DD-PBE0 run on dehydroxylated pyrophyllite (Al2Si4O11) finished: calculated Eg (direct) = 8.673 eV
PBE0 run on SrBi2O6 (P-31m), at 9 GPa finished: calculated Eg (direct) = 3.840 eV
LDA run on ZrSSe (P3m1) finished: calculated Eg (direct) = 0.617 eV
DD-r2SCANH run on TeO2 (C2) finished: calculated Eg (direct) = 4.450 eV [measured: TeO2 (alpha-TeO2 (paratellurite), P41212): smallest direct gap 3.79 eV (powder, diffuse reflectance spectroscopy)]
DD-RSH-CAM run on SrAsH (P21/m), -0.8% biaxial strain in the (010) plane finished: calculated Eg (direct) = 1.588 eV
LC-ωPBE run on B3N2P (C222), at 3 GPa finished: calculated Eg (direct) = 7.490 eV
HSE06 run on Cu2Ga2STe3 (C2), +1.8% shear strain between [100] and [010] finished: calculated Eg (direct) = 1.436 eV, ΔE vs. the undeformed cell = 1.026 meV/atom, shear stress τ = 0.724 GPa
HSE06 run on MgTl2SiTe4 (I-42m), -1.5% uniaxial strain along [100] finished: calculated Eg (direct) = 1.146 eV, ΔE vs. the undeformed cell = 0.567 meV/atom, longitudinal stress in uniaxial tension (+) or compression (−) = -0.380 GPa
HSE06+D3(BJ) run on HfSnPtSe6 (Cm), on the lattice of TiSnPtSe6 finished: calculated Eg (direct) = 1.216 eV
sX-LDA run on BaSr3Mg2Sb4 (Cm) finished: calculated Eg (direct) = 1.323 eV
GW (G0W0@r2SCAN) run on CsRb2Au3P2 (R-3m) finished: calculated Eg (direct) = 1.925 eV
HSE06 run on RbMg4As3 (P4/mmm) finished: calculated Eg (direct) = 1.955 eV, reciprocal of the direction-averaged inverse hole effective mass = 0.707 m₀
vdW-DF2 run on Al2B3N5 (R3m), at 20 GPa finished: calculated Eg (direct) = 4.329 eV
PBEsol run on CuPt-ordered GaAlAs2 (R3m), at 2 GPa finished: calculated Eg (direct) = 0.966 eV
HSE06 run on SrO (P63mc) finished: calculated Eg (direct) = 4.485 eV [measured: SrO (NaCl type, Fm-3m): smallest direct gap 5.79 eV (single crystal, 2 K, direct gap at X point)]
PBEsol run on Ba3Hf2O7 (I4/mmm), +0.75% biaxial strain in the (100) plane finished: calculated Eg (direct) = 3.604 eV
HSE12+SOC run on In5GaN6 (P31m) finished: calculated Eg (direct) = 1.370 eV
DSH run on SrBeAsH (P3m1) finished: calculated Eg (direct) = 3.193 eV
HSE06 run on RbKAuAs (P21/m), -1.5% biaxial strain in the (010) plane finished: calculated Eg (direct) = 1.588 eV
HSE06 run on monoclinic In2Ge2O7, +2.4% shear strain between [100] and [010] finished: calculated Eg (direct) = 3.884 eV, ΔE vs. the undeformed cell = 1.195 meV/atom, shear stress τ = 1.231 GPa [measured: unstrained In2Ge2O7 (C2/m): band gap 4.43 eV]
DD-RSH-CAM run on HgMg5S3Se3 (P3m1) finished: calculated Eg (direct) = 3.024 eV
HSE06 run on BeZnSeTe (R3m), +4.5% uniaxial strain along [1-100], other dimensions held finished: calculated Eg (direct) = 2.107 eV
B1WC run on BiSb3SeTe5 (Pm), on the lattice of InSb3SeTe5 finished: calculated Eg (direct) = 0.444 eV
r2SCAN run on Pb6CdSe7 (I4/mmm), +0.5% biaxial strain in the (110) plane finished: calculated Eg (direct) = 0.830 eV